When AgPaO3 (space group Pnma) is calculated with HSE06 hybrid DFT, the computed band gap E_g is 3.62 eV.
When TaZn2Al (space group P4/mmm, tetragonal) is calculated with r2SCAN meta-GGA, the cell volume per atom is 14.9 Å3/atom.
When Ta2O5 (space group I4/m, tetragonal) is calculated with r2SCAN meta-GGA, the mass density is 6.52 g/cc, the signed distance to the hull of all other phases (positive above) is 35 meV atom⁻¹ and the cohesive energy is 7.36 eV atom⁻¹. In the lab, Ta2O5 (phase not stated) shows a density of 8.2 g/cm³ (given as specific gravity). In the lab, Ta2O5 (rhombic) shows a cohesive energy of 7.1745 eV per atom (0 K).
When Ba2AgAs (space group R-3m, rhombohedral) is calculated with r2SCAN+rVV10, the cell volume per atom is 39.0 Å3/atom.
When SmIrIn (space group P-62m) is calculated with r2SCAN meta-GGA, the bulk modulus K is 115 GPa.
When Rh2TiSn (space group I4/mmm, tetragonal) is calculated with r2SCAN meta-GGA, the shear modulus of elasticity is 77 GPa and the modulus of elasticity in tension is 206 GPa.
When chalcopyrite AgAlTe2 is calculated with derived from a search for surface states (r2SCAN+rVV10) (remark: may differ on a face or cut of like energy), the bulk bandgap retention at the surface with a semilocal functional is 98 %.
We ran r2SCAN meta-GGA on Sc2HgB3 (space group P-3m1) and found that its bulk modulus K is 131 GPa.
When Sc2BO (space group Cmcm, orthorhombic) is calculated with r2SCAN meta-GGA, the mass density is 4.00 g/cc, the signed distance to the hull of all other phases (positive above) is 72 meV atom⁻¹, the cohesive energy is 6.15 eV atom⁻¹ and the density of states at the Fermi level is 0.30 per eV per atom.
We ran r2SCAN+rVV10 on TlSe-type InGaSe2 (space group I4/mcm) and found that its mass density is 5.62 g/cc, its signed distance to the hull of all other phases (positive above) is 86 meV atom⁻¹ and its cohesive energy is 3.35 eV atom⁻¹.
When CsSr5N10 (space group P4/mmm, tetragonal) is calculated with r2SCAN+rVV10, the Wulff-averaged surface energy is 0.31 J m-2, the Wulff area ratio A_{hkl}/A_total for the dominant form is 57 %, the equilibrium morphology flatness is 2.67, the elongation of the equilibrium morphology is 1 and the formation energy E_f of 5 nm NPs is -0.582 eV atom⁻¹.
We ran r2SCAN meta-GGA on the (10-1) surface of LiAg3Ta4O12 (space group Pm) and found that its E_surf is 0.94 J m-2.
We ran r2SCAN meta-GGA on Hf19Os25Ga11 (space group I4) and found that its E_form is -0.61 eV atom⁻¹.
We ran r2SCAN meta-GGA on the neutral V_{N} defect in Zn6Sc5N9 (space group R-3m, rhombohedral) and found that its change in net spin moment caused by a single vacancy is 1 μB.
We ran r2SCAN+U+rVV10 on Co2O3 (space group C2/m, monoclinic) and found that its E_form is -0.92 eV atom⁻¹.
When the (010) facet of Ba5NiPd3Zn (space group Cmc2_1, orthorhombic) (no spin) is calculated with r2SCAN meta-GGA, the vacuum work function is 1.98 eV.
When Li7O3F (space group P-3m1, trigonal) is calculated with r2SCAN meta-GGA, the bulk modulus K is 80 GPa.
When Lu4C3 (space group I-43d, cubic) is calculated with HSE06 hybrid DFT, the computed direct band gap is 1.15 eV and the computed band gap including spin-orbit coupling is 1.12 eV.
When Li9Cu7Te8 (space group F-43m, cubic) is calculated with r2SCAN+rVV10, the mass density is 5.62 g/cc, the signed distance to the hull of all other phases (positive above) is 38 meV atom⁻¹ and the cohesive energy is 3.30 eV atom⁻¹.
When Sc3RuC4 (space group Immm, orthorhombic) is calculated with r2SCAN meta-GGA, the cell volume per atom is 11.5 Å3/atom. When it is measured, the volume is 11.51 Å³/atom (293 K, diffraction).
When the (011) facet of (CO2)2(SO3) (space group C2, monoclinic) is calculated with r2SCAN+rVV10, the E_surf is 0.11 J m-2.
When GeV2MoO10 (space group P2_1, monoclinic) is calculated with r2SCAN+U (remark: the magnetic order is undecided), the net magnetic moment μ is 0.00 μ_B/atom.
When GeTeO5 (space group P2_1/c, monoclinic) (carriers: electrons) is calculated with HSE06 with spin-orbit coupling where it matters, over all directions, the electron effective mass is 0.31 m_0.
We ran r2SCAN+rVV10 on CsBa3(CN2)(N3)F4 (space group P-42m, tetragonal) and found that its cell volume per atom is 18.8 Å3/atom.